HSE06 predicts that NaKTe (space group P4/nmm, no. 129) has a volume per atom of 35 A^3/atom. Experiment gives NaKTe (Pnma) a volume of 33.78 Å³/atom (diffraction).
HSE06 gives CrHfZrSe (space group Amm2, no. 38) (SL with (m, n) = (1, 1)) (remark: doubtful: a missing or small moment may come from starting with too little spin, or none) a volume per atom of 18 A^3/atom.